Simulation summary

Within PBE+D3(BJ), ordered In0.75Ga0.25Se (space group Pm) is found to have an atomic volume of 28.0 Å3/atom.
RuCo2 (space group C2/m) was studied in DFT (PBEsol), where its atomic volume equals 11.4 Å3/atom.
MnAuIn4 (space group I422) was studied in PET-OMat-S (machine-learned potential), where its atomic volume equals 21.6 Å3/atom.
ordered Na1.5Li0.5CO3 (space group Cm) was studied in DFT (PBEsol), where its atomic volume equals 11.5 Å3/atom.
Within PET-OMAD-S (machine-learned potential), Ti2ZrCN2 (space group I4/mmm) is found to have an atomic volume of 10.5 Å3/atom.
Within DFT (r2SCAN), BaSrZrSnO6 (space group I-4) is found to have an atomic volume of 14.1 Å3/atom.
Within DFT (PBEsol), ordered PbZr0.5Ti0.5O3 (space group P4mm) is found to have an atomic volume of 13.5 Å3/atom.
PbGe5 (space group C2/m) was studied in PBE+D3, where its atomic volume equals 26.5 Å3/atom.
ordered Al0.5Ga1.5O3 (space group Cm) was studied in DFT (PBE), where its atomic volume equals 10.6 Å3/atom.
As measured, GeSe (Pnma) has a volume of 22.57 Å³/atom (diffraction). rhombohedral GeSe was studied in optB88-vdW, where its atomic volume equals 23.9 Å3/atom.
Within DFT-LDA, CoNi2Si6 (space group Immm) is found to have an atomic volume of 12.5 Å3/atom.
Within vdW-DF2, Sn3PbSe4 (space group Pm-3m) is found to have an atomic volume of 32.5 Å3/atom.